crystal & symmetry & case & measured & functional & remark & result \\
\hline
Al2AsSb & R3m, No. 160 & +1% [11-20] uniaxial strain & - & PBE & - & energy relative to the unstrained cell 0.688 meV/atom; uniaxial stress, positive in tension 0.841 GPa \\
SiSn & P63mc, No. 186 & (0001) biaxial strain, ε = -0.5% & - & LDA & without LO-TO splitting & highest zone-center phonon 353 cm-1 \\
NaInSnO4 & Pmc21, No. 26 & - & - & HSEsol & - & calculated smallest direct gap 3.251 eV \\
CdZnS2 & P3m1, No. 156 & +2% [0001] uniaxial strain & - & GW (G0W0 from PBE) & - & calculated smallest direct gap 2.294 eV \\
Pt3TeSSe4 & Cm & - & - & PET-OMat-S (machine-learned potential) & doubtful: it relaxed to a cell whose proportions differ from the given one's by over 8% & formation energy -0.4 eV/atom \\
nickel & - & initial structure: Fmmm & bulk modulus 186 GPa & ADP (force field) & - & bulk modulus 181 GPa \\
spinel zinc gallate & - & - & a = 8.323 Å (spinel), density 6.1544 g/cm³ & PBE & - & lattice constant a 8.453 Å; density 5.913 g/cm³; mean distance to the nearest neighbour 2.005 Å \\
TiMo3Fe8 & P3m1, No. 156 & -1.5% [0001] uniaxial strain & - & r²SCAN & - & density of states within about 0.4 eV of the Fermi level 1.305 states/eV per atom \\
lead metasilicate & Pm-3m, No. 221 & (111) biaxial strain, ε = +0.8% & - & WC & - & hole mass (harmonic mean over directions) 0.493 m_e \\
VZr & Pm-3m, No. 221 & +2.4% [001] uniaxial strain & - & r²SCAN & - & density of states within about 0.4 eV of the Fermi level 0.576 states/eV per atom; largest spin moment on one atom 2.534 μB \\
Pb2SnS2Se & I4mm & - & - & MACE-MPA-0 (machine-learned potential) & - & lowest optical phonon at the zone centre (negative if imaginary) -94.59 cm⁻¹ \\
Os & P63/mmc & -1% uniaxial strain along [11-20] & - & PBEsol & - & lowest optical phonon at the zone centre (negative if imaginary) 166.3 cm⁻¹ \\